PET-OMAD-S (machine-learned potential) run on Ba₃Se₂Te (#164) (remark: without LO-TO splitting) finished: highest zone-center phonon frequency = 143 cm⁻¹
r²SCAN run on Ge₂N₂O (#36) finished: density = 4.555 g/cm³, mean distance to the nearest neighbour = 1.784 Å, lattice constant a = 9.329 Å, lattice constant b = 5.774 Å, lattice constant c = 5.124 Å, mean distance from the Ge site to its 4 nearest neighbours = 1.811 Å [expt.: a = 9.312, b = 5.755, c = 5.105 Å (time-of-flight neutron diffraction, on the paper's own axes)]